First-principles data

Formula, Space group, Case, Theory, Remark, Result, experiment
ZnSe, -, "Se_i[0], supercell size: 32 atoms", DFT (PBE), -, calculated widest DOS gap near the Fermi level EF 0.860 eV; calculated HOMO-LUMO energy gap ΔEHL 0.860 eV, "undoped ZnSe (zincblende, F-43m): band gap 2.67 eV"
RbLi6BiO6, R-3m, "V_O[0], supercell size: 28 atoms", DFT (PBE), -, calculated widest DOS gap near the Fermi level EF 1.154 eV; calculated HOMO-LUMO energy gap ΔEHL 0.643 eV, -
ferroelectric NaNO2, -, "Zr_Na, 1/8 substitution", DFT (PBEsol), -, calculated widest DOS gap near the Fermi level EF 1.473 eV; calculated HOMO-LUMO energy gap ΔEHL 0.017 eV, "undoped NaNO2 (Imm2): optical gap 3.14 eV (293.15 K, optical absorption edge)"
KLi4NbO5, P-1, "neutral Li-on-Nb antisite, 44-atom cell", r2SCAN meta-GGA, -, calculated widest DOS gap near the Fermi level EF 3.105 eV; calculated HOMO-LUMO energy gap ΔEHL 0.385 eV, -
Zn4SSe2Te, P3m1, "neutral S interstitial, 32-atom cell", HSE06@PBE, -, calculated widest DOS gap near the Fermi level EF 1.241 eV; calculated HOMO-LUMO energy gap ΔEHL 1.241 eV, -
RbLiSe, P4/nmm, "Pt substituting for Li, 1 in 8", HSE06 hybrid DFT, doubtful, calculated widest DOS gap near the Fermi level EF 1.162 eV, -
In2AlP3, P3m1, -, HSE06 hybrid DFT, -, calculated widest DOS gap near the Fermi level EF 1.888 eV; calculated HOMO-LUMO energy gap ΔEHL 1.888 eV, -
Cd2STe, P3m1, "at a (0001) biaxial strain of +3%, indices referred to the ordered structure's axes", B3LYP, -, calculated widest DOS gap near the Fermi level EF 1.423 eV; calculated HOMO-LUMO energy gap ΔEHL 1.423 eV, -
ZnSiO3, Imm2, -, HSE06@PBE, -, calculated widest DOS gap near the Fermi level EF 4.475 eV; calculated HOMO-LUMO energy gap ΔEHL 4.475 eV, -
Al3BP4, Cm, "V_Al[0] (site 1 of 3), supercell size: 32 atoms", PBE+D3(BJ), "doubtful: the cell, or its vacuum, may be too small for this result", calculated widest DOS gap near the Fermi level EF 0.700 eV; calculated HOMO-LUMO energy gap ΔEHL 0.000 eV, -
SnSiC2, P3m1, "Ga_Si (site 1 of 2), 1/8 substitution", DFT (PBEsol), -, calculated widest DOS gap near the Fermi level EF 1.266 eV; calculated HOMO-LUMO energy gap ΔEHL 0.000 eV, -
MgZnO2, P-4m2, "In_Zn, 1/8 substitution", r2SCAN+D3(BJ), -, calculated widest DOS gap near the Fermi level EF 2.153 eV; calculated HOMO-LUMO energy gap ΔEHL 0.000 eV, Mg0.5Zn0.5O (alloy): band gap 4.5 eV (film)
LiMnO2, P2/c, "Sn_Mn, 1/8 substitution", revPBE, "doubtful: the moment doesn't fit the electron count, so bands are partly filled on this k-mesh", calculated widest DOS gap near the Fermi level EF 0.641 eV; calculated HOMO-LUMO energy gap ΔEHL 0.000 eV, -
BiSbGa2Te6, P1, "As substituting for Te (site 4 of 6), 1 in 18", PBE+D3, -, calculated widest DOS gap near the Fermi level EF 0.242 eV; calculated HOMO-LUMO energy gap ΔEHL 0.000 eV, -
Ge2SiN4, Pm, -, DFT-LDA, -, calculated widest DOS gap near the Fermi level EF 2.698 eV; calculated HOMO-LUMO energy gap ΔEHL 2.698 eV, -
Sc3InAlN5, R3m, "neutral N vacancy (site 5 of 5), 30-atom cell", DFT (PBE), -, calculated widest DOS gap near the Fermi level EF 0.541 eV; calculated HOMO-LUMO energy gap ΔEHL 0.000 eV, -
ZnTe, F-43m, "As substituting for Te, 1 in 16", r2SCAN meta-GGA, -, calculated widest DOS gap near the Fermi level EF 1.792 eV; calculated HOMO-LUMO energy gap ΔEHL 0.000 eV, "undoped ZnTe (cubic, F-43m): band gap 2.26 eV (300 K)"
HfGeO4, Cmmm, -, HSE06@PBE, -, calculated widest DOS gap near the Fermi level EF 3.185 eV; calculated HOMO-LUMO energy gap ΔEHL 3.185 eV, -
LuAlO3, R32, -, HSE06@PBE, -, calculated widest DOS gap near the Fermi level EF 6.370 eV; calculated HOMO-LUMO energy gap ΔEHL 6.370 eV, -
SnGeSi2O8, C2/m, -, HSE06@PBE, -, calculated widest DOS gap near the Fermi level EF 4.512 eV; calculated HOMO-LUMO energy gap ΔEHL 4.512 eV, -
Li2TaNbO6, Amm2, "V_Li[0], supercell size: 30 atoms", DFT-LDA, "doubtful: the moment doesn't fit the electron count, so bands are partly filled on this k-mesh", calculated widest DOS gap near the Fermi level EF 3.266 eV; calculated HOMO-LUMO energy gap ΔEHL 0.000 eV, -
SnSi3O8, Immm, "neutral O vacancy (site 2 of 3), 48-atom cell", HSE06@PBE, -, calculated widest DOS gap near the Fermi level EF 3.735 eV; calculated HOMO-LUMO energy gap ΔEHL 3.735 eV, -
Ga2AlAs3, P3m1, "Bi_As (site 5 of 6), 4.17% Bi substitution", HSE06@PBE, -, calculated widest DOS gap near the Fermi level EF 1.154 eV; calculated HOMO-LUMO energy gap ΔEHL 1.154 eV, -
Al2BAs3, P3m1, -, DFT (PBE), -, calculated widest DOS gap near the Fermi level EF 0.244 eV; calculated HOMO-LUMO energy gap ΔEHL 0.244 eV, -
FeOF, Pmn21, -, PW91, -, calculated widest DOS gap near the Fermi level EF 0.680 eV; calculated HOMO-LUMO energy gap ΔEHL 0.680 eV, -
HfZrGe2O8, I-4, -, DFT (PBE), -, calculated widest DOS gap near the Fermi level EF 4.115 eV; calculated HOMO-LUMO energy gap ΔEHL 4.115 eV, -
WSeS, P-6m2, "P substituting for S (site 2 of 2), 1 in 12", GFN1-xTB (tight binding), -, calculated widest DOS gap near the Fermi level EF 0.272 eV; calculated HOMO-LUMO energy gap ΔEHL 0.000 eV, "WSeS (P3m1): optical gap 1.89 eV (film, 1 layer, 4 K, reflectance contrast and photoluminescence)"
MgO, P42/mnm, "V_O[0], supercell size: 32 atoms", HSE06@PBE, -, calculated widest DOS gap near the Fermi level EF 2.818 eV; calculated HOMO-LUMO energy gap ΔEHL 2.818 eV, "undoped MgO (rock-salt, Fm-3m): band gap 7.8 eV (approximate)"
GeSi2N4, Pm, -, HSE06@PBE, -, calculated widest DOS gap near the Fermi level EF 5.288 eV; calculated HOMO-LUMO energy gap ΔEHL 5.288 eV, -
CaHF, F-43m, "Y_Ca, 1/8 substitution", WC, -, calculated widest DOS gap near the Fermi level EF 3.958 eV; calculated HOMO-LUMO energy gap ΔEHL 0.000 eV, -
Cs4HgCdTe2, R-3m, "Cd_Hg[0], biaxially strained by -2% in the (0001) plane ({111} in cubic notation), cell of 32 atoms", HSE06 hybrid DFT, -, calculated widest DOS gap near the Fermi level EF 2.168 eV; calculated HOMO-LUMO energy gap ΔEHL 2.168 eV, -
Si9Ge3N16, P1, -, r2SCAN meta-GGA, -, calculated widest DOS gap near the Fermi level EF 4.275 eV; calculated HOMO-LUMO energy gap ΔEHL 4.275 eV, -